First-principles data

With GGA-PBE, we obtain for O3SrTi (P4mm) a highest zone-centre vibration of the computed cell of 802.7 cm⁻¹. Calculations on C49 Si2Ti with GGA-PBEsol yield a volume of 13.9 Å³ per atom. In experiments on Si2Ti (Fddd), the volume is 14.14 Å³/atom (diffraction). With r2SCAN+D3(BJ), we obtain for a two-dimensional crystal of S3Se3Sn2Zr (Cm) (1 monolayer) a mean distance to the nearest neighbour of 2.599 Å, a height between the outermost atoms of 3.239 Å, a lattice constant a of 3.742 Å and a lattice constant b of 19.52 Å. With HSE06@PBE, we obtain for a (11-20) slab of MgO2Zn (R3m) (slab thickness = 9.8 Å) a computed smallest direct gap of 3.627 eV. Experiment gives MgO2Zn (alloy, P63mc) a band gap of 4.5 eV (film). With GGA-PBEsol, we obtain for AlO6ScY2 (R-3) an elastic constant C13 of 60.70 GPa, an elastic constant C33 of 243.5 GPa, an elastic constant C44 of 60.58 GPa, a Poisson's ratio (Hill average) of 0.282, a longitudinal speed of sound in a polycrystal of 7.151 km/s and a transverse speed of sound in a polycrystal of 3.941 km/s. Calculations on a (110) slab of sphalerite SeZn (slab thickness = 8.0 Å) with PBE0@PBE yield a computed smallest direct gap of 3.638 eV. Experiment gives bulk SeZn (zincblende, F-43m) a band gap of 2.82 eV (direct). Calculations on a (110) slab of NiW (P4/mmm) (slab thickness = 9.3 Å) with GGA-PBEsol yield a surface energy of 3.11 J/m². Calculations on a (10-10) slab of CsNiCl3-type Br3CdCs (slab thickness = 6.6 Å) with PBE0@PBE yield a computed smallest direct gap of 5.109 eV. In experiments on bulk Br3CdCs (P63/mmc), the optical gap is 4.1 eV (experimental value quoted from earlier work). Calculations on a sheet of In3Ga3Se4Te2 (Cm) (1 layer) with PBE+D3(BJ) yield a formation energy of -0.36 eV per atom. With SevenNet-0+D3(BJ) (machine-learned potential), we obtain for V(Al) (q = 0) (site 1 of 3) in Al6NP5 (P31m) (36-atom host supercell, chemical potentials taken from the elemental phases) a formation energy of 2.83 eV. Calculations on the (11-20) surface of Si2CGe (P3m1) (8.5 Å film) with GGA-PBEsol yield a work function of 4.38 eV. Calculations on a (110) slab of ClFLi2 (P4/mmm) (slab thickness = 9.5 Å) with GGA-PBEsol (remark: doubtful: the cells may differ in a second way, such as a distortion that only some of them made, so their differences needn't come from the stated change) yield a computed band gap of 6.25 eV. With PET-OMat-S (machine-learned potential), we obtain for Sn(Al) (next to 8 Al and 4 Cu) in Al5Cu2 (P-1) (1 of 25 replaced) a substitution energy of 1.16 eV. With GGA-PBE, we obtain for Sb(Sn) in Ge2Si5Sn (R3m) (1 of 4 replaced) a lattice constant a of 4.033 Å, a lattice constant c of 39.20 Å, a mean distance from the doped site to its 4 nearest neighbours of 2.601 Å and a change in volume per atom of -0.163 %. Calculations on a sheet of Hf2ZrS6 (C2/m) (2 layers) with PBE+D3(BJ) yield a cleavage energy of 0.42 J/m². With LDA, we obtain for Hf(i) (q = 0) in HfS4Ti (P-3m1) (24-atom host supercell, chemical potentials taken from the elemental phases) (remark: doubtful: it includes the strain energy of another functional's geometry) a formation energy of -3.04 eV. With r²SCAN, we obtain for V(Ga) (q = 0) in D019 GaTi3 (24 atoms per supercell) a mean outward shift of the defect site's first shell of neighbours of 0.023 Å and a largest shift of a host atom of 0.052 Å. Calculations on the (100) surface of Ti4CN (I-4m2) (8.3 Å film) with r²SCAN (remark: doubtful: it includes the strain energy of another functional's geometry) yield a surface energy of 1.95 J/m². Calculations on anti-NiAs-type NNb with r²SCAN yield a density of states within about 0.2 eV of the Fermi level of 0.180 states/eV per atom and a mean Fermi velocity of 4.548 10⁵ m/s. Calculations on a (110) slab of zinc-blende GeSi (9.8 Å film with H-terminated surfaces) with PBE0@PBE yield a computed smallest direct gap of 2.316 eV. With GGA-PBEsol, we obtain for Bi substituting for Ge in Si2GeSn (R3m) (1 in 7) (remark: doubtful) a density of states within about 0.4 eV of the Fermi level of 0.185 states/eV per atom. With GGA-PBEsol, we obtain for Si(P) (next to 1 Al and 3 Sc) in AlP2Sc (P3m1) (x_Si = 5.56%) a lattice constant a of 3.981 Å, a lattice constant c of 6.685 Å, a mean distance from the doped site to its 4 nearest neighbours of 2.567 Å and a change in volume per atom of 0.285 %. Calculations on the (100) surface of NiSi2 (I4/mcm) (5.5 Å film) with r²SCAN yield a density of states within about 0.2 eV of the Fermi level of 0.278 states/eV per atom. Calculations on ReS4W (Cm) with PBE+D3(BJ) yield a volume of 17.2 Å³ per atom. With LDA, we obtain for Mo2S3Se (P2_1/m) (remark: doubtful) a mean electron effective mass of 0.59 electron masses. With WC, we obtain for diamond-cubic Ge (Fd-3m) a Poisson's ratio (Hill average) of 0.222, a longitudinal speed of sound in a polycrystal of 4.987 km/s, a transverse speed of sound in a polycrystal of 2.983 km/s and an elastic Debye temperature of 345.5 K. In experiments on it, the Poisson's ratio is 0.26 (diamond, 300 K), the longitudinal speed of sound is 5.41 km/s, the transverse speed of sound is 3.1 km/s (293 K) and the Debye temperature is 374 K (compiled low-temperature limit). Calculations on a (11-20) slab of BN2Sb (R3m) (slab thickness = 8.6 Å) with GGA-PBEsol (remark: doubtful: the cells may differ in a second way, such as a distortion that only some of them made, so their differences needn't come from the stated change) yield a mean distance to the nearest neighbour of 1.678 Å, a distance between the film's outermost nuclei of 8.746 Å and a shortest distance between two atoms of 1.419 Å. Calculations on S substituting for P in B6P (R-3m) (1 in 4) with LAK yield a net spin moment of the cell of 1 μB and a largest spin moment on one atom of 0.368 μB. With GGA-PBE, we obtain for a neutral O vacancy (3-fold site) in KLiTi4O8 (F-43m) (28-atom cell, from the pure elements) a formation energy of 4.29 eV. With PBE+D3, we obtain for a two-dimensional crystal of rhombohedral Sb2Se3 (1 monolayer) a cleavage energy of 0.36 J/m². With PET-OMat-S (machine-learned potential), we obtain for MoSi2-type PdTi2 a volume of 16.2 Å³ per atom. Experiment gives it a volume of 16.00 Å³/atom (diffraction). Calculations on a (11-20) slab of CdMgS4Zn2 (P3m1) (slab thickness = 5.9 Å) with GGA-PBEsol yield an electron affinity of 3.60 eV.